Computed values

Task: estimate the PET-OMat-S (machine-learned potential) result for FeMg₃S₈ in No. 148.
Answer: elastic stiffness constant C44 49.41 GPa, Poisson's ratio (Voigt–Reuss–Hill average) 0.256, aggregate compressional wave velocity VP 6.760 km/s, shear sound speed (polycrystalline) 3.869 km/s and θD^el 493.9 K

Task: estimate the PET-OMat-S (machine-learned potential) result for CoZnO₂ in No. 156.
Answer: elastic stiffness constant C44 29.85 GPa, Poisson's ratio (Voigt–Reuss–Hill average) 0.384, aggregate compressional wave velocity VP 5.811 km/s, shear sound speed (polycrystalline) 2.520 km/s and θD^el 366.6 K

Q: What does PET-OMat-S (machine-learned potential) give for In₈N₅P₃ in No. 156?
A: The elastic stiffness constant C44 is 32.18 GPa, the Poisson's ratio (Voigt–Reuss–Hill average) is 0.312, the Vickers hardness predicted by an empirical model is 5.452 GPa, the aggregate compressional wave velocity VP is 4.803 km/s, the shear sound speed (polycrystalline) is 2.509 km/s and the θD^el is 310.1 K.

Q: What does GFN1-xTB (tight binding) give for Al₇P₄As₃ in No. 160?
A: The elastic stiffness constant C44 is 29.49 GPa, the Poisson's ratio (Voigt–Reuss–Hill average) is 0.288, the Vickers hardness predicted by an empirical model is 5.127 GPa, the aggregate compressional wave velocity VP is 6.195 km/s, the shear sound speed (polycrystalline) is 3.380 km/s and the θD^el is 403.9 K.

Task: estimate the PET-MAD-S 1.6+D3(BJ) (machine-learned potential) result for In₇GaTeSe₇ in No. 156.
Answer: elastic stiffness constant C44 9.43 GPa

Task: estimate the MACE-MPA-0 (machine-learned potential) result for Rb₃As₅O₉ in No. 157.
Answer: elastic stiffness constant C44 4.17 GPa and Poisson's ratio (Voigt–Reuss–Hill average) 0.363

Q: What does MACE-MPA-0 (machine-learned potential) give for NiPt₃Si₄ in No. 107?
A: The elastic stiffness constant C44 is 63.56 GPa, the Poisson's ratio (Voigt–Reuss–Hill average) is 0.344, the aggregate compressional wave velocity VP is 5.014 km/s, the shear sound speed (polycrystalline) is 2.443 km/s and the θD^el is 340.6 K.

Task: estimate the GGA-PBEsol result for InB2P2As in I-4m2.
Answer: elastic stiffness constant C44 83.49 GPa

Task: estimate the MACE-MPA-0 (machine-learned potential) result for HfMoN₂ in No. 187.
Answer: elastic stiffness constant C44 102.2 GPa, Poisson's ratio (Voigt–Reuss–Hill average) 0.305, aggregate compressional wave velocity VP 6.270 km/s, shear sound speed (polycrystalline) 3.320 km/s and θD^el 496.2 K

Task: estimate the MACE-MPA-0 (machine-learned potential) result for Pt6PbSb in P4/mmm.
Answer: elastic stiffness constant C44 26.50 GPa

Task: estimate the PET-MAD-S 1.6 (machine-learned potential) result for Al₆N₅P in No. 156.
Answer: elastic stiffness constant C44 88.77 GPa

Q: What does PET-OMat-S (machine-learned potential) give for Fe₂CoZn in No. 123 (using the Fe₂CoAl cell parameters)?
A: The elastic stiffness constant C44 is 96.18 GPa and the Poisson's ratio (Voigt–Reuss–Hill average) is 0.337.

Task: estimate the WC result for rock-salt ZrC in Fm-3m.
Answer: elastic stiffness constant C44 158.5 GPa, Poisson's ratio (Voigt–Reuss–Hill average) 0.207, aggregate compressional wave velocity VP 8.384 km/s, shear sound speed (polycrystalline) 5.098 km/s and θD^el 716.3 K
Measurements on it find a C44 of 159.3 GPa (rock salt, single crystal), a Poisson's ratio of 0.2 (single crystal, 298 K), a longitudinal speed of sound of 8.24 km/s (298 K) and a Debye temperature of 690 K (NaCl type, from elastic constants).

Task: estimate the rev-vdW-DF2 result for Sn₂TeS in No. 123 (using the Pb₂TeS cell parameters).
Answer: elastic stiffness constant C44 15.73 GPa, Poisson's ratio (Voigt–Reuss–Hill average) 0.204, aggregate compressional wave velocity VP 3.527 km/s, shear sound speed (polycrystalline) 2.151 km/s and θD^el 222.2 K

Q: What does PET-OMat-S+D3(BJ) (machine-learned potential) give for SrMgSe₂ in No. 166?
A: The elastic stiffness constant C44 is 37.05 GPa, the Poisson's ratio (Voigt–Reuss–Hill average) is 0.262, the aggregate compressional wave velocity VP is 4.578 km/s, the shear sound speed (polycrystalline) is 2.599 km/s and the θD^el is 295.4 K.

Q: What does SevenNet-l3i5 (machine-learned potential) give for Cs₃NbO₈ in No. 121?
A: The elastic stiffness constant C44 is 5.48 GPa.

Task: estimate the LDA result for Ge₂SeTe in No. 123.
Answer: elastic stiffness constant C44 31.42 GPa, Poisson's ratio (Voigt–Reuss–Hill average) 0.188, aggregate compressional wave velocity VP 4.556 km/s, shear sound speed (polycrystalline) 2.824 km/s and θD^el 324.5 K

Task: estimate the MACE-MPA-0 (machine-learned potential) result for Ga₃Al₂Sb₂As₃ in No. 160.
Answer: elastic stiffness constant C44 23.64 GPa, Poisson's ratio (Voigt–Reuss–Hill average) 0.296, Vickers hardness predicted by an empirical model 3.901 GPa, aggregate compressional wave velocity VP 4.390 km/s, shear sound speed (polycrystalline) 2.361 km/s and θD^el 264.2 K

Task: estimate the PET-MAD-S 1.6 (machine-learned potential) result for ZrNb₃WC₅ in No. 160.
Answer: elastic stiffness constant C44 199.4 GPa, Poisson's ratio (Voigt–Reuss–Hill average) 0.262, aggregate compressional wave velocity VP 7.415 km/s, shear sound speed (polycrystalline) 4.210 km/s and θD^el 619.1 K

Task: estimate the EAM (force field) result for Ni₂CuAl₂ in No. 156.
Answer: elastic stiffness constant C44 17.91 GPa, Poisson's ratio (Voigt–Reuss–Hill average) 0.420, aggregate compressional wave velocity VP 4.865 km/s, shear sound speed (polycrystalline) 1.808 km/s and θD^el 247.5 K

Task: estimate the PET-OMat-S (machine-learned potential) result for Cr₂NCl in No. 156.
Answer: elastic stiffness constant C44 26.61 GPa, Poisson's ratio (Voigt–Reuss–Hill average) 0.280, aggregate compressional wave velocity VP 4.808 km/s, shear sound speed (polycrystalline) 2.659 km/s and θD^el 365.1 K

Q: What does PET-OMat-S (machine-learned potential) give for LiNbMoO6 in R3?
A: The elastic stiffness constant C44 is 13.76 GPa, the Poisson's ratio (Voigt–Reuss–Hill average) is 0.305, the aggregate compressional wave velocity VP is 4.704 km/s, the shear sound speed (polycrystalline) is 2.491 km/s and the θD^el is 358.9 K.

Task: estimate the PET-OMat-S (machine-learned potential) result for PtCuOSe in R3m.
Answer: elastic stiffness constant C44 54.22 GPa, Poisson's ratio (Voigt–Reuss–Hill average) 0.359, aggregate compressional wave velocity VP 4.088 km/s, shear sound speed (polycrystalline) 1.915 km/s and θD^el 262.1 K

Task: estimate the r²SCAN result for simple cubic germanium.
Answer: elastic stiffness constant C44 17.08 GPa

Task: estimate the MACE-MPA-0 (machine-learned potential) result for SrCaRu₂O₆ in No. 123.
Answer: elastic stiffness constant C44 48.38 GPa, Poisson's ratio (Voigt–Reuss–Hill average) 0.371, aggregate compressional wave velocity VP 6.438 km/s, shear sound speed (polycrystalline) 2.913 km/s and θD^el 422.6 K

Q: What does SevenNet-0 (machine-learned potential) give for CsRb3H2Br2 in I4/mmm?
A: The elastic stiffness constant C44 is 23.94 GPa, the Poisson's ratio (Voigt–Reuss–Hill average) is 0.248, the aggregate compressional wave velocity VP is 3.923 km/s, the shear sound speed (polycrystalline) is 2.271 km/s and the θD^el is 216.6 K.

Task: estimate the GGA-PBE result for Cu in Fm-3m.
Answer: elastic stiffness constant C44 81.03 GPa, Poisson's ratio (Voigt–Reuss–Hill average) 0.333, aggregate compressional wave velocity VP 4.854 km/s, shear sound speed (polycrystalline) 2.429 km/s and θD^el 355.2 K
Measurements on it find a C44 of 75.4 GPa (single crystal, 298 K, adiabatic), a Poisson's ratio of 0.35 (fcc), a longitudinal speed of sound of 4660 m/s (sheet, grade M-1, acoustic wave velocities), a transverse speed of sound of 2260 m/s (mean value) and a Debye temperature of 340 K (approximate value).

Q: What does LDA give for SrAgAs in No. 194?
A: The elastic stiffness constant C44 is 33.47 GPa, the Poisson's ratio (Voigt–Reuss–Hill average) is 0.246, the aggregate compressional wave velocity VP is 4.202 km/s, the shear sound speed (polycrystalline) is 2.438 km/s and the θD^el is 282.1 K.
In the lab, it shows a Debye temperature of 220 K (single crystal, calorimetric, low-temperature Cp/T fit with T^3 and T^5 terms).

Q: What does LDA give for body-centered cubic molybdenum?
A: The elastic stiffness constant C44 is 108.6 GPa, the Poisson's ratio (Voigt–Reuss–Hill average) is 0.307, the aggregate compressional wave velocity VP is 6.597 km/s, the shear sound speed (polycrystalline) is 3.480 km/s and the θD^el is 469.8 K.
Experiment gives it a C44 of 109 GPa (bcc, single crystal, 300 K), a Poisson's ratio of 0.3, a longitudinal speed of sound of 6.552 km/s (cubic, 0 K), a transverse speed of sound of 3497 m/s (bcc, polycrystal) and a Debye temperature of 450 K (low-temperature value).

Q: What does PET-OMat-S (machine-learned potential) give for Ni₅Ga₂Al₃ in No. 123?
A: The elastic stiffness constant C44 is 101.2 GPa.

Task: estimate the MACE-MPA-0 (machine-learned potential) result for Zr₂CrN in No. 194.
Answer: elastic stiffness constant C44 29.91 GPa

Task: estimate the PET-OMat-S (machine-learned potential) result for NiCoPtAl₃ in No. 99.
Answer: elastic stiffness constant C44 100.9 GPa